Formula & Symmetry & Case & Functional & Remark & Result & observed \\
\hline
Nb$_2$Se$_5$ & P2/m & - & DFT (LDA) & - & theoretical band-gap energy 0.0 eV & - \\
zinc-blende GaN & F-43m & +1.5% uniaxial strain along [111] & HSE06@PBE & - & theoretical band-gap energy 2.6 eV & unstrained GaN (zincblende, F-43m): band gap 3.23 eV (298 K) \\
SbAs (antimony arsenide) & R3m & - & DFT (LDA) & - & near-Fermi-level density of states (DOS, window half-width ≈ 0.2 eV) 0.071 states/eV per atom & - \\
ZrMo$_5$N$_6$ & C2/m & on the lattice of ZrTi5N6 & r2SCAN+rVV10 & - & near-Fermi-level density of states (DOS, window half-width ≈ 0.4 eV) 0.502 states/eV per atom & - \\
RuRh & Cmmm & - & LAK & doubtful: it includes the strain energy of another functional's geometry & ΔH$_f$ 0.4 eV/atom & - \\
Ti$_4$NbN$_5$ & C2/m & - & DFT-r2SCAN & doubtful: it includes the strain energy of another functional's geometry & ΔH$_f$ -1.8 eV/atom & - \\
CuGaTi2O6 & R3 & -0.8% uniaxial strain along [1-100] & DFT-PBE & - & energy difference ΔE with respect to the unstrained lattice 0.453 meV per atom; stress along the uniaxial loading direction (positive for tension) -1.586 GPa & - \\
AuNiPdSn & P3m1 & -2% biaxial strain in the (11-20) plane & DFT-PBEsol & - & relative change in the (11$\bar{2}$0) interplanar spacing 3.176 % & - \\
Cs2TiCl6 & Fm-3m & on the lattice of Cs2ZrCl6 & DFT-PBEsol & - & theoretical band-gap energy 2.3 eV & Cs2TiCl6 (Fm-3m): optical gap 2.54 eV (film, optical absorption onset) \\
In$_3$GaP$_2$As$_2$ & Cm & +4.5% biaxial strain in the (001) plane & PET-OMAD-S (machine-learned potential) & - & energy difference ΔE with respect to the unstrained lattice 30.12 meV per atom; average in-plane normal stress (+ tensile, − compressive) 4.007 GPa & - \\
HgZnSeTe & P3m1 & - & WC & doubtful & C44 11.00 GPa; isotropic Poisson ratio (VRH) 0.382; isotropic aggregate V$_P$ 3.201 km s⁻¹; shear sound speed (polycrystalline) 1.401 km s⁻¹; Debye temperature from elastic wave velocities 153.3 K & - \\
Ge$_8$SSe$_7$ & Cm & - & GLLB-SC & - & directionally averaged hole effective mass (harmonic mean) 0.454 m_0 & - \\
In$_2$SeS & R3m & - & optB88-vdW & without LO-TO splitting & highest optical phonon frequency at Γ 258 cm⁻¹ & - \\
BaO (barium monoxide) & P4/nmm & - & DFT (LDA) & - & electron effective mass m* 0.70 m_0 & BaO (phase not stated): electron mass 0.59 m_e (600 K, Hall mobility) \\
SnSi$_3$C$_2$Ge$_2$ & Pmm2 & +0.8% biaxial strain in the (001) plane & GFN1-xTB (tight binding) & - & volume 17 Å^3/atom & - \\
NbW2Si6 & Fmmm & -2% uniaxial strain along [001] & DFT-PBEsol & - & near-Fermi-level density of states (DOS, window half-width ≈ 0.2 eV) 0.272 states/eV per atom; energy difference ΔE with respect to the unstrained lattice 7.996 meV per atom; stress along the uniaxial loading direction (positive for tension) -9.281 GPa & - \\
Cs$_3$NbAl$_2$C$_3$ & P$\bar{6}$2m & +2.25% shear strain between [1-100] and [11-20] & SevenNet-l3i5 (machine-learned potential) & - & energy difference ΔE with respect to the unstrained lattice 1.196 meV per atom; shear stress 0.759 GPa & - \\
Ge$_3$Si$_3$N$_8$ & Pm & -1.5% biaxial strain in the (100) plane & SevenNet-l3i5 (machine-learned potential) & - & energy difference ΔE with respect to the unstrained lattice 5.921 meV per atom; average in-plane normal stress (+ tensile, − compressive) -5.498 GPa & - \\
In2Ga5AlN8 & Cm & +4.5% biaxial strain in the (100) plane & GFN1-xTB (tight binding) & - & energy difference ΔE with respect to the unstrained lattice 29.55 meV per atom; average in-plane normal stress (+ tensile, − compressive) 7.121 GPa & - \\
CsCl-type AlRu & - & on the lattice of TiRu & DFT-PBE & without LO-TO splitting & highest optical phonon frequency at Γ 263 cm⁻¹ & - \\
Pb$_2$HfZrO$_6$ & P4/mmm & - & AM05 & doubtful & electron effective mass m* 0.27 m_0 & - \\
Tl2Ba2CuO6 & Cmce & -0.8% biaxial strain in the (001) plane & DFT-PBE & doubtful & average in-plane normal stress (+ tensile, − compressive) -1.052 GPa & - \\
zinc-blende barium sulphide & - & - & GW (G₀W₀@PBE) & - & theoretical band-gap energy 4.0 eV & BaS (NaCl structure, Fm-3m): band gap 3.81 eV (2 K, indirect, X-Gamma) \\
La$_2$ScAlO$_6$ & I4/m & -0.8% biaxial strain in the (001) plane & DFT-PBEsol & - & directionally averaged hole effective mass (harmonic mean) 1.005 m_0; energy difference ΔE with respect to the unstrained lattice 1.754 meV per atom; average in-plane normal stress (+ tensile, − compressive) -2.711 GPa & - \\
HfGeSi$_4$P$_8$ & I$\bar{4}$ & - & DFT-PBEsol & - & near-Fermi-level density of states (DOS, window half-width ≈ 0.4 eV) 0.256 states/eV per atom & - \\
TiMn$_2$ Laves phase & - & -1.5% biaxial strain in the (0001) plane & DFT-PBEsol & - & volume 12 Å^3/atom & unstrained TiMn2 (P63/mmc): volume 13.38 Å³/atom (diffraction) \\
Ti3Co3GeSi2 & P-62m & - & DFT (LDA) & - & unit cell dimension a 5.926 Å; c lattice constant 3.707 Å; D$_{calc}$ 6.615 g cm⁻³; mean NN distance 2.375 Å & - \\
PbCdS$_2$ & P3m1 & at 3 GPa & DFT-PBEsol & - & electron effective mass m* 0.37 m_0 & - \\
LiNa5S6 & Amm2 & - & DFT (LDA) & - & volume 20 Å^3/atom & - \\
Ni2AuIn3 & Cmmm & - & DFT-PBEsol & - & near-Fermi-level density of states (DOS, window half-width ≈ 0.2 eV) 0.505 states/eV per atom & - \\
RbCaI$_3$ & Pnma & - & PBE0@PBE & - & theoretical band-gap energy 5.4 eV & - \\
SnGeO$_4$ & Cmmm & +1.2% uniaxial strain along [010] & PET-OMat-S (machine-learned potential) & - & volume 11 Å^3/atom & - \\